formula & symmetry & case & expt. & method & result \\
\hline
Ti-V-Zn compound TiVZn$_{6}$ & P4/mmm, no. 123 & - & - & DFT-PBE & lattice parameter a 3.875 angstrom; lattice parameter c 7.735 angstrom \\
InGa$_{3}$O$_{6}$ (indium gallium oxide) & R3, no. 146 & Mg on the Ga site (Mg$_{\mathrm{Ga}}$) (site 1 of 3), 1 of 12 replaced & - & DFT-PBEsol & lattice parameter a 5.140 angstrom; lattice parameter c 13.76 angstrom; average distance from the dopant site to its 6 nearest neighbors 2.094 angstrom; atomic volume change ΔΩ/Ω$_{0}$ 0.647 % \\
ScCuSi (scandium copper silicide) & P$\bar{6}$2m, no. 189 & In on the Si site (In$_{\mathrm{Si}}$) (next to 6 Cu and 3 Sc), 1 of 9 replaced & - & DFT-PBE & lattice parameter a 6.453 angstrom; lattice parameter c 4.011 angstrom; average distance from the dopant site to its 9 nearest neighbors 2.730 angstrom; atomic volume change ΔΩ/Ω$_{0}$ 2.448 % \\
2H-tungsten diselenide & - & - & a = 3.286 Å (2H) & rVV10 & lattice parameter a 3.352 angstrom; lattice parameter c 13.19 angstrom \\
Ge$_{3}$Si & P3m1, no. 156 & In on the Si site (In$_{\mathrm{Si}}$) (site 3 of 3), 1 of 9 replaced & - & DFT-PBE & lattice parameter a 4.020 angstrom; lattice parameter c 19.98 angstrom; average distance from the dopant site to its 4 nearest neighbors 2.610 angstrom; atomic volume change ΔΩ/Ω$_{0}$ 1.482 % \\
FeB-type titanium monosilicide & - & - & a = 6.55, b = 3.64, c = 4.99 Å (published cell of synthetic TiSi, on the paper's own axes), density = 4.34 g/cm³ (orthorhombic, printed as specific gravity) & DFT (LDA) & lattice parameter a 6.407 angstrom; b 3.597 angstrom; lattice parameter c 4.931 angstrom; crystallographic density D$_{x}$ 4.438 g/cm^3; mean distance to the closest neighbouring atom 2.453 angstrom; minimum distance between any two atoms 2.380 angstrom \\
WMoSe$_{2}$Te$_{2}$ & P$\bar{6}$m2, no. 187 & Fe on the Mo site (Fe$_{\mathrm{Mo}}$), 1 of 4 replaced & - & rev-vdW-DF2 & lattice parameter a 3.428 angstrom; lattice parameter c 13.44 angstrom; average distance from the dopant site to its 6 nearest neighbors 2.504 angstrom; atomic volume change ΔΩ/Ω$_{0}$ -0.237 % \\
Y2ScInN4 & I-4m2 & O substituting for N (next to 1 In, 2 Sc and 3 Y), 1 in 16 & - & DFT-PBE & lattice parameter a 4.783 angstrom; lattice parameter c 9.499 angstrom; average distance from the dopant site to its 6 nearest neighbors 2.437 angstrom; atomic volume change ΔΩ/Ω$_{0}$ -0.070 % \\